InGa2AlO6 (R3) (-4.5% uniaxial strain along [1-100]) was studied in PBE, where its lattice constant c equals 13.98 Å, its density equals 6.060 g/cm³, its mean distance to the nearest neighbour equals 1.927 Å, its shortest distance from Al to its first shell of neighbours equals 1.884 Å, its longest distance from Al to its first shell of neighbours equals 1.980 Å and its mean transverse strain equals 1.500 %. Pr3Ni2Si7 (Amm2) was studied in PBE, where its lattice constant a equals 4.179 Å, its lattice constant b equals 4.082 Å and its lattice constant c equals 25.86 Å. Li5NCl2 (#166) (ε = +1.5% along [1-100], all other strain components zero) was studied in r2SCAN, where its mean distance to the nearest neighbour equals 2.191 Å, its shortest distance from Cl to its first shell of neighbours equals 2.517 Å and its longest distance from Cl to its first shell of neighbours equals 2.590 Å. ordered Ta0.5Nb0.5Al5 (#149) was studied in rev-vdW-DF2, where its volume equals 16.2 Å³ per atom. Sc2CaSi2O8 (#165) ((0001) biaxial strain, ε = -0.8%) was studied in PBE, where its lattice constant a equals 5.327 Å, its lattice constant c equals 15.60 Å, its density equals 2.721 g/cm³, its mean distance to the nearest neighbour equals 1.745 Å, its shortest distance from Ca to its first shell of neighbours equals 2.425 Å and its longest distance from Ca to its first shell of neighbours equals 2.425 Å. Within r2SCAN, PtMo (#187) ((0001) biaxial strain, ε = -3%) is found to have a density of states within about 0.2 eV of the Fermi level of 0.727 states/eV per atom and a mean Fermi velocity of 6.121 10⁵ m/s. As measured, unstrained SiO2 (phase not stated) has a band gap of 9.0 eV (300 K). SiO2 (#15) (+1.6% (010) biaxial strain, out-of-plane dimension fixed) was studied in mBJ, where its theoretical band gap equals 8.45 eV. Within PBE+D3(BJ), Te3O4 (#47) is found to have a density of 4.897 g/cm³, a mean distance to the nearest neighbour of 2.086 Å, a lattice constant a of 5.497 Å, a lattice constant b of 6.425 Å, a lattice constant c of 8.580 Å and a mean distance from the Te site to its first shell of neighbours of 2.101 Å. Within PBEsol, Zr2LaKO6 (#121) ((001) biaxial strain, ε = -1.2%) is found to have a mean electron mass of 1.23 electron masses. Within PBE, a free-standing 2D crystal of Sn2NbSSe5 (under an in-plane biaxial strain of +1%) is found to have a mean distance to the nearest neighbour of 2.615 Å, a height between the outermost atoms of 3.353 Å, a shortest distance from S to its first shell of neighbours of 2.609 Å and a longest distance from S to its first shell of neighbours of 2.647 Å. Within HSE06@PBE, Ga4InYN6 (#8) ((010) biaxial strain, ε = +3.6%) is found to have a theoretical band gap of 2.06 eV. Pt2Fe3 (#123) (spin polarization neglected) was studied in PBEsol, where its density of states within about 0.4 eV of the Fermi level equals 1.827 states/eV per atom and its energy relative to the ferromagnetic start equals 358.5 meV per Fe atom. Ga2InSb3 (#156) was studied in PBEsol, where its volume equals 30.4 Å³ per atom. Mo3NbS8 (#187) ((0001) biaxial strain, ε = -1.5%) was studied in PBE+D3(BJ), where its strain normal to the (0001) plane equals 0.480 %. In the lab, ZnO (P63mc) shows a volume of 11.90 Å³/atom (293 K, diffraction). Within r²SCAN+D3(BJ)-ATM+SOC, B3 ZnO is found to have a volume of 11.7 Å³ per atom. beta-InSe was studied in PET-OMAD-S+D3(BJ) (machine-learned potential), where its elastic constant C44 equals 7.38 GPa and its Poisson's ratio (Hill average) equals 0.321.